First-principles data

compound, space group, system, experiment, method, result
strontium iron tantalum oxide SrFeTaO5, "C2/c, no. 15", -, -, PBE+U, lattice parameter a 7.090 Å; b lattice parameter 9.391 Å; c-axis length 7.623 Å; angle β between the conventional lattice vectors a and c 114.7 deg
Ti2CN, "P4/mmm, no. 123", at 8 GPa, -, PBEsol, lattice parameter a 2.976 Å; c-axis length 4.213 Å; density 5.418 g/cm3; average nearest-neighbour interatomic distance 2.104 Å
ruthenium iridium oxide RuIrO4, "P21/c, no. 14", -1.5% biaxial strain in the (001) plane, -, r2SCAN, lattice parameter a 4.800 Å; b lattice parameter 4.800 Å; c-axis length 4.938 Å; density 10.43 g/cm3; average nearest-neighbour interatomic distance 1.972 Å; smallest first-neighbour distance of oxygen 1.966 Å
strontium hafnium tin oxide Sr2HfSnO6, "I4/m, no. 87", -1.5% biaxial strain in the (001) plane, -, PBEsol, lattice parameter a 5.613 Å; c-axis length 8.299 Å; density 7.221 g/cm3; average nearest-neighbour interatomic distance 2.150 Å; smallest first-neighbour distance of oxygen 2.035 Å; first-shell O bond distance (max.) 2.082 Å
ZrSnTe4, P2/m, +1% uniaxial strain along [001], -, PBE+D3(BJ), lattice parameter a 6.313 Å; b lattice parameter 3.914 Å; c-axis length 7.424 Å; density 6.521 g/cm3; average nearest-neighbour interatomic distance 2.906 Å; smallest first-neighbour distance of tellurium 2.889 Å
Cu2ScAlO4, P-6m2, -1.5% biaxial strain in the (11-20) plane, -, PBEsol, lattice parameter a 3.004 Å; c-axis length 22.39 Å; density 4.926 g/cm3; average nearest-neighbour interatomic distance 1.856 Å; smallest first-neighbour distance of scandium 2.044 Å; first-shell Sc bond distance (max.) 2.055 Å
diamond-cubic Ge, Fd-3m, -, "a = 5.646 Å (298 K), density 5.33 g/cm³ (cubic, 298 K)", PBEsol, lattice parameter a 5.671 Å; density 5.289 g/cm3; average nearest-neighbour interatomic distance 2.456 Å
TiCoIrAl, Pmmm, +1% biaxial strain in the (010) plane, -, PBE, lattice parameter a 3.332 Å; b lattice parameter 3.998 Å; c-axis length 4.117 Å; density 9.869 g/cm3; average nearest-neighbour interatomic distance 2.602 Å; smallest first-neighbour distance of aluminum 2.602 Å
GeSi2O6, "C2, no. 5", -, -, PBEsol, lattice parameter a 8.666 Å; b lattice parameter 4.931 Å; c-axis length 5.511 Å; density 3.170 g/cm3; average nearest-neighbour interatomic distance 1.639 Å; angle β between the conventional lattice vectors a and c 90.65 deg
lanthanum telluride LaTe3, "Cmcm, no. 63", +2% uniaxial strain along [010], "LaTe3 (Cmcm): a = 4.404, c = 4.421 Å (single crystal, synchrotron X-ray diffraction, on the paper's own axes); unstrained LaTe3 (orthorhombic (pseudotetragonal), Cmcm): density 6.88 g/cm³", PBE+D3(BJ), lattice parameter a 4.372 Å; b lattice parameter 26.53 Å; c-axis length 4.365 Å; density 6.843 g/cm3; average nearest-neighbour interatomic distance 3.160 Å; smallest first-neighbour distance of tellurium 3.089 Å
MnC2O6, "P21/c, no. 14", +1.2% biaxial strain in the (001) plane, -, r²SCAN+D3(BJ), lattice parameter a 4.764 Å; b lattice parameter 6.794 Å; c-axis length 7.648 Å; density 2.388 g/cm3; average nearest-neighbour interatomic distance 1.351 Å; smallest first-neighbour distance of oxygen 1.267 Å
platinum vanadium silicide PtVSi, "P63/mmc, no. 194", +1.5% biaxial strain in the (0001) plane, -, PBEsol, lattice parameter a 4.266 Å; c-axis length 5.220 Å; density 11.06 g/cm3; average nearest-neighbour interatomic distance 2.512 Å; smallest first-neighbour distance of silicon 2.463 Å; first-shell Si bond distance (max.) 2.787 Å
strontium gold nitride Sr2AuN, "Cmcm, no. 63", -, "a = 3.79, b = 19.005, c = 5.244 Å (diffraction, on the paper's own axes)", r2SCAN, lattice parameter a 3.768 Å; b lattice parameter 19.07 Å; c-axis length 5.253 Å; density 6.798 g/cm3; average nearest-neighbour interatomic distance 2.694 Å
titanium tantalum carbide TiTaC2, "R-3m, no. 166", -, -, PBEsol, lattice parameter a 3.098 Å; c-axis length 15.12 Å; density 10.02 g/cm3; average nearest-neighbour interatomic distance 2.182 Å
MgCo6P4, P-6m2, -, "a = 6.609, c = 3.38 Å (diffraction)", r2SCAN, lattice parameter a 6.500 Å; c-axis length 3.336 Å; density 6.827 g/cm3; average nearest-neighbour interatomic distance 2.252 Å; smallest first-neighbour distance of magnesium 2.678 Å; first-shell Mg bond distance (max.) 2.796 Å
In3Cu5O4, C2, +1.5% biaxial strain in the (100) plane, -, PBE, lattice parameter a 6.156 Å; b lattice parameter 7.509 Å; c-axis length 9.356 Å; density 5.623 g/cm3; average nearest-neighbour interatomic distance 1.986 Å; smallest first-neighbour distance of copper 1.840 Å
Ag6GeCrS8, "Pm, no. 6", -2% biaxial strain in the (010) plane, -, PBEsol, lattice parameter a 6.422 Å; b lattice parameter 7.889 Å; c-axis length 6.587 Å; density 5.117 g/cm3; average nearest-neighbour interatomic distance 2.269 Å; smallest first-neighbour distance of sulfur 2.081 Å
magnesium cobalt germanide MgCo6Ge6, "P6/mmm, no. 191", +1.5% biaxial strain in the (0001) plane, "unstrained MgCo6Ge6 (P6/mmm): a = 5.071, c = 7.745 Å (diffraction)", PBEsol, lattice parameter a 5.068 Å; c-axis length 7.577 Å; density 8.017 g/cm3; average nearest-neighbour interatomic distance 2.416 Å; smallest first-neighbour distance of germanium 2.393 Å; first-shell Ge bond distance (max.) 2.619 Å
S, P3221, -, "S (rhombic α, Fddd): density 2.07 g/cm³ (293 K)", r²SCAN+D3(BJ), lattice parameter a 7.540 Å; c-axis length 4.357 Å; density 2.233 g/cm3; average nearest-neighbour interatomic distance 2.056 Å
WMoO6, P4mm, +2% biaxial strain in the (001) plane, -, r2SCAN, lattice parameter a 5.401 Å; density 5.425 g/cm3; first-shell Mo bond distance (max.) 1.923 Å
MnNiTe2, P-3m1, -, -, PBEsol, lattice parameter a 3.977 Å; c-axis length 5.568 Å; density 8.032 g/cm3; average nearest-neighbour interatomic distance 2.667 Å
GaB2N2P, "P3m1, no. 156", at 15 GPa, -, LDA, lattice parameter a 2.913 Å; c-axis length 7.272 Å; density 4.670 g/cm3; average nearest-neighbour interatomic distance 1.616 Å; smallest first-neighbour distance of phosphorus 1.842 Å; first-shell P bond distance (max.) 1.842 Å
Gd6CdSi2Te14, P3, -, -, PBE+U, lattice parameter a 11.24 Å; c-axis length 6.521 Å
RhIrO4, Cmmm, -0.8% uniaxial strain along [001], -, PBEsol, lattice parameter a 6.314 Å; b lattice parameter 6.370 Å; c-axis length 3.093 Å; density 9.589 g/cm3; average nearest-neighbour interatomic distance 1.945 Å; smallest first-neighbour distance of rhodium 1.967 Å